First-principles data

At the r2SCAN+rVV10 level, anhydrous copper nitroprusside (CuFeN6OC5) shows a heat of formation of 0.35 eV/atom.
According to r2SCAN, Ta3C2 (P-3m1, no. 164) has a heat of formation of -0.68 eV/atom.
At the PBEsol level, Nb5Te4 (I4/m, no. 87) shows a heat of formation of -0.42 eV/atom.
At the r2SCAN+rVV10 level, VSe5 (P-1, no. 2) shows a heat of formation of -0.30 eV/atom.
According to r2SCAN+rVV10, Ir2Sr3O7 (P2/c, no. 13) has a heat of formation of -2.08 eV/atom.
At the r2SCAN level, ordered inverse spinel magnesium gallate (P4122, no. 91) shows a heat of formation of -2.39 eV/atom.
According to r2SCAN, ordered Zr0.25Ti0.75As (P3m1, no. 156) has a heat of formation of -1.12 eV/atom.
At the r2SCAN+rVV10 level, In15AuAg16Te24Se8 (P1, no. 1) shows a heat of formation of -0.33 eV/atom.
At the HSE06 level, ZnNdSbO (P4/nmm, no. 129) shows a heat of formation of -1.78 eV/atom.
At the r2SCAN level, Lu5C2Cl9 (P-1) shows a heat of formation of -2.00 eV/atom.
At the PBEsol level, InCo2Y6 (Immm, no. 71) shows a heat of formation of -0.28 eV/atom.
At the r2SCAN+rVV10 level, HgCdAsBr (Pmma) shows a heat of formation of -0.42 eV/atom.
According to r2SCAN+rVV10, La2PbBr2 (P-3m1, no. 164) has a heat of formation of -1.61 eV/atom.
At the r2SCAN level, HfPrSbO6 (P312, no. 149) shows a heat of formation of -2.91 eV/atom.
According to r2SCANh, Ge23O48C (C2, no. 5) has a heat of formation of -1.73 eV/atom.
At the r2SCAN level, Ni40Si16C (C2/m, no. 12) (no spin) shows a heat of formation of -0.36 eV/atom.
According to r2SCAN, Mn13Ge2 (C2/m, no. 12) has a heat of formation of -0.05 eV/atom.
According to r2SCAN+rVV10, AlGaBaSe4 (P4/nbm, no. 125) has a heat of formation of -1.39 eV/atom.
At the r2SCAN level, BeCu3 (P4/mmm, no. 123) shows a heat of formation of -0.05 eV/atom.
At the r2SCAN+U level, lanthanum chromium oxide (Pnma, no. 62) shows a heat of formation of -3.20 eV/atom. Experiment gives LaCrO3 (Pnma) a formation enthalpy of -1536 kJ/mol (298.15 K, from solid-state cell emf measured at 875-1175 K).
According to r2SCAN, stannite HgCu2GeTe4 (I-42m, no. 121) has a heat of formation of -0.15 eV/atom.
At the r2SCAN level, NbTiC (P3m1, no. 156) shows a heat of formation of -0.63 eV/atom.
At the r2SCAN+rVV10 level, Ag3GeTe4 (Pm-3m, no. 221) shows a heat of formation of -0.03 eV/atom.
At the HSE06 level, titanium orthosilicate (Cmmm, no. 65) shows a heat of formation of -2.90 eV/atom.